Computed values

1. NaP3O8 in C2/m, -3% uniaxial strain along [001]: r²SCAN V/N 10.6 A^3/atom
2. β-MoSi2 in P6222, No. 180, uniaxial strain ε = -3% along [0001]: HSE06 V/N 13.0 A^3/atom [observed: unstrained MoSi2 (I4/mmm): volume = 13.42 Å³/atom (diffraction)]